Computed values

Q: What does r²SCAN+rVV10 give for alpha-PbO (P4/nmm)?
A: The coefficient of thermal expansion (CTE) in the a direction at 300 K is 11.9 ppm/°C, the thermal expansion coefficient along the b axis at 300 K is 11.9 ppm/°C and the axial thermal expansivity α_c at 300 K is 24.0 ppm/°C.

Q: What does r²SCAN+rVV10 give for tellurobismuthite (bismuth telluride)?
A: The coefficient of thermal expansion (CTE) in the a direction at 300 K is 12.5 ppm/°C, the thermal expansion coefficient along the b axis at 300 K is 12.5 ppm/°C and the axial thermal expansivity α_c at 300 K is 14.9 ppm/°C.
In the lab, it shows a linear thermal expansion coefficient of 12.9 10⁻⁶/K (in the basal plane, 300 K) and a linear thermal expansion coefficient of 21 10⁻⁶/K (along c, 295 K).

Task: estimate the r²SCAN+rVV10 result for PbSnTe2 (R3m).
Answer: coefficient of thermal expansion (CTE) in the a direction at 300 K 16.7 ppm/°C, thermal expansion coefficient along the b axis at 300 K 16.7 ppm/°C and axial thermal expansivity α_c at 300 K 1.6 ppm/°C

Q: What does r2SCAN meta-GGA give for CaSnSr (Pnma)?
A: The coefficient of thermal expansion (CTE) in the a direction at 300 K is 16.8 ppm/°C, the thermal expansion coefficient along the b axis at 300 K is 17.1 ppm/°C and the axial thermal expansivity α_c at 300 K is 12.6 ppm/°C.

Task: estimate the r2SCAN meta-GGA result for tetragonal chromium monoboride.
Answer: coefficient of thermal expansion (CTE) in the a direction at 300 K 7.9 ppm/°C, thermal expansion coefficient along the b axis at 300 K 7.9 ppm/°C and axial thermal expansivity α_c at 300 K 4.2 ppm/°C
Experimentally, CrB (CrB type, Cmcm) has a linear thermal expansion coefficient of 12.3 10⁻⁶/K.

Q: What does r2SCAN meta-GGA give for indium titanate (In₂TiO₅) (Pnma)?
A: The coefficient of thermal expansion (CTE) in the a direction at 300 K is 6.4 ppm/°C, the thermal expansion coefficient along the b axis at 300 K is 4.5 ppm/°C and the axial thermal expansivity α_c at 300 K is 8.5 ppm/°C.

Q: What does r2SCAN meta-GGA give for AlSc₂ (P6₃/mmc)?
A: The coefficient of thermal expansion (CTE) in the a direction at 300 K is 9.1 ppm/°C, the thermal expansion coefficient along the b axis at 300 K is 9.1 ppm/°C and the axial thermal expansivity α_c at 300 K is 13.7 ppm/°C.

Q: What does r²SCAN+rVV10 give for Se₃TeZn₄ (R3m)?
A: The coefficient of thermal expansion (CTE) in the a direction at 300 K is 7.9 ppm/°C, the thermal expansion coefficient along the b axis at 300 K is 7.9 ppm/°C and the axial thermal expansivity α_c at 300 K is 7.0 ppm/°C.

Q: What does r2SCAN meta-GGA give for CoGe₂Y (Cmcm)?
A: The coefficient of thermal expansion (CTE) in the a direction at 300 K is 11.7 ppm/°C, the thermal expansion coefficient along the b axis at 300 K is 3.8 ppm/°C and the axial thermal expansivity α_c at 300 K is 16.0 ppm/°C.

Task: estimate the r2SCAN meta-GGA result for La3NiInS7 (P63).
Answer: coefficient of thermal expansion (CTE) in the a direction at 300 K 7.7 ppm/°C, thermal expansion coefficient along the b axis at 300 K 7.7 ppm/°C and axial thermal expansivity α_c at 300 K 12.4 ppm/°C

Q: What does r²SCAN+rVV10 give for molybdenum trioxide-II?
A: The coefficient of thermal expansion (CTE) in the a direction at 300 K is 3.0 ppm/°C, the thermal expansion coefficient along the b axis at 300 K is -1.2 ppm/°C and the axial thermal expansivity α_c at 300 K is 44.0 ppm/°C.

Task: estimate the r²SCAN+U result for MgO₄Ti₂ (I4₁/a).
Answer: coefficient of thermal expansion (CTE) in the a direction at 300 K 5.4 ppm/°C, thermal expansion coefficient along the b axis at 300 K 5.4 ppm/°C and axial thermal expansivity α_c at 300 K 5.2 ppm/°C

Q: What does r2SCAN meta-GGA give for Ca₅P₈ (C2/m)?
A: The coefficient of thermal expansion (CTE) in the a direction at 300 K is 12.0 ppm/°C, the thermal expansion coefficient along the b axis at 300 K is 10.2 ppm/°C and the axial thermal expansivity α_c at 300 K is 15.3 ppm/°C.

Task: estimate the r2SCAN meta-GGA result for Si₄Ti₅ (Pnma).
Answer: coefficient of thermal expansion (CTE) in the a direction at 300 K 7.5 ppm/°C, thermal expansion coefficient along the b axis at 300 K 8.5 ppm/°C and axial thermal expansivity α_c at 300 K 8.3 ppm/°C

Q: What does r2SCAN meta-GGA give for tetragonal Mn3Ge (I4/mmm)?
A: The coefficient of thermal expansion (CTE) in the a direction at 300 K is 14.5 ppm/°C, the thermal expansion coefficient along the b axis at 300 K is 14.5 ppm/°C and the axial thermal expansivity α_c at 300 K is 36.0 ppm/°C.

Task: estimate the r2SCAN meta-GGA result for Ag₂MgS₄Sn (I4̄).
Answer: coefficient of thermal expansion (CTE) in the a direction at 300 K 9.2 ppm/°C, thermal expansion coefficient along the b axis at 300 K 9.2 ppm/°C and axial thermal expansivity α_c at 300 K -1.2 ppm/°C

Task: estimate the r2SCAN meta-GGA result for AgCdCuS₄Si (I4̄).
Answer: coefficient of thermal expansion (CTE) in the a direction at 300 K 6.6 ppm/°C, thermal expansion coefficient along the b axis at 300 K 6.6 ppm/°C and axial thermal expansivity α_c at 300 K 10.9 ppm/°C

Q: What does r2SCAN meta-GGA give for Pd2Si (P-62m)?
A: The coefficient of thermal expansion (CTE) in the a direction at 300 K is 18.3 ppm/°C, the thermal expansion coefficient along the b axis at 300 K is 18.3 ppm/°C and the axial thermal expansivity α_c at 300 K is 3.5 ppm/°C.
Measurements on Pd2Si (P-62m) find a linear thermal expansion coefficient of 19.4 10⁻⁶/K (in the basal plane, 295 to 1073 K, in situ powder XRD) and a linear thermal expansion coefficient of 1.6 10⁻⁶/K (along c, 295 to 1073 K, in situ powder XRD).

Q: What does r²SCAN+U give for Mn₂O₅Y (Pbam)?
A: The coefficient of thermal expansion (CTE) in the a direction at 300 K is 12.3 ppm/°C, the thermal expansion coefficient along the b axis at 300 K is 3.3 ppm/°C and the axial thermal expansivity α_c at 300 K is 5.4 ppm/°C.

Task: estimate the r2SCAN meta-GGA result for SSe₄Zn₅ (R3m).
Answer: coefficient of thermal expansion (CTE) in the a direction at 300 K 7.8 ppm/°C, thermal expansion coefficient along the b axis at 300 K 7.8 ppm/°C and axial thermal expansivity α_c at 300 K 7.7 ppm/°C

Q: What does r2SCAN meta-GGA give for magnesium cyanamide (MgCN₂) (R3̄m)?
A: The coefficient of thermal expansion (CTE) in the a direction at 300 K is 15.2 ppm/°C, the thermal expansion coefficient along the b axis at 300 K is 15.2 ppm/°C and the axial thermal expansivity α_c at 300 K is 3.2 ppm/°C.

Q: What does r2SCAN meta-GGA give for monoclinic zirconia (P2₁/c)?
A: The coefficient of thermal expansion (CTE) in the a direction at 300 K is 5.7 ppm/°C, the thermal expansion coefficient along the b axis at 300 K is 1.9 ppm/°C and the axial thermal expansivity α_c at 300 K is 9.7 ppm/°C.
Experimentally, it has a linear thermal expansion coefficient of 8 10⁻⁶/K (monoclinic, approximate) and a linear thermal expansion coefficient of 8 10⁻⁶/K (monoclinic, 298 to 1353 K).

Q: What does r2SCAN meta-GGA give for WC-type molybdenum mononitride?
A: The coefficient of thermal expansion (CTE) in the a direction at 300 K is 6.2 ppm/°C, the thermal expansion coefficient along the b axis at 300 K is 6.2 ppm/°C and the axial thermal expansivity α_c at 300 K is 11.0 ppm/°C.

Task: estimate the r²SCAN+rVV10 result for chalcopyrite zinc tin arsenide.
Answer: coefficient of thermal expansion (CTE) in the a direction at 300 K 6.8 ppm/°C, thermal expansion coefficient along the b axis at 300 K 6.8 ppm/°C and axial thermal expansivity α_c at 300 K 5.9 ppm/°C

Task: estimate the r2SCAN meta-GGA result for Ba₃O₉W₂ (R3̄c).
Answer: coefficient of thermal expansion (CTE) in the a direction at 300 K 14.2 ppm/°C, thermal expansion coefficient along the b axis at 300 K 14.2 ppm/°C and axial thermal expansivity α_c at 300 K 28.0 ppm/°C

Task: estimate the r²SCAN+U result for CaCrO₇P₂ (P1̄).
Answer: coefficient of thermal expansion (CTE) in the a direction at 300 K 9.7 ppm/°C, thermal expansion coefficient along the b axis at 300 K 3.0 ppm/°C and axial thermal expansivity α_c at 300 K 16.5 ppm/°C

Q: What does r2SCAN meta-GGA give for Be2Si2As3P (C2)?
A: The coefficient of thermal expansion (CTE) in the a direction at 300 K is 5.1 ppm/°C, the thermal expansion coefficient along the b axis at 300 K is 5.2 ppm/°C and the axial thermal expansivity α_c at 300 K is 5.0 ppm/°C.

Q: What does r2SCAN meta-GGA give for CuAu-ordered AlGaN₂?
A: The coefficient of thermal expansion (CTE) in the a direction at 300 K is 3.4 ppm/°C, the thermal expansion coefficient along the b axis at 300 K is 3.4 ppm/°C and the axial thermal expansivity α_c at 300 K is 3.5 ppm/°C.

Q: What does r2SCAN meta-GGA give for AlB2-type MgB2 (P6/mmm)?
A: The coefficient of thermal expansion (CTE) in the a direction at 300 K is 6.5 ppm/°C, the thermal expansion coefficient along the b axis at 300 K is 6.5 ppm/°C and the axial thermal expansivity α_c at 300 K is 13.4 ppm/°C.
When it is measured, the linear thermal expansion coefficient is 5.4 10⁻⁶/K (in the basal plane, 250 K, neutron powder diffraction) and the linear thermal expansion coefficient is 11.4 10⁻⁶/K (along c, 250 K, neutron powder diffraction).

Q: What does r2SCAN meta-GGA give for Al₈Fe₄U (I4/mmm)?
A: The coefficient of thermal expansion (CTE) in the a direction at 300 K is 10.8 ppm/°C, the thermal expansion coefficient along the b axis at 300 K is 10.8 ppm/°C and the axial thermal expansivity α_c at 300 K is 11.3 ppm/°C.

Task: estimate the r2SCAN meta-GGA result for LaIr2Si2 (I4/mmm).
Answer: coefficient of thermal expansion (CTE) in the a direction at 300 K 5.7 ppm/°C, thermal expansion coefficient along the b axis at 300 K 5.7 ppm/°C and axial thermal expansivity α_c at 300 K 11.1 ppm/°C

Q: What does r2SCAN meta-GGA give for Ge₃Mg₂O₈ (C2/m)?
A: The coefficient of thermal expansion (CTE) in the a direction at 300 K is 12.9 ppm/°C, the thermal expansion coefficient along the b axis at 300 K is 7.9 ppm/°C and the axial thermal expansivity α_c at 300 K is 2.7 ppm/°C.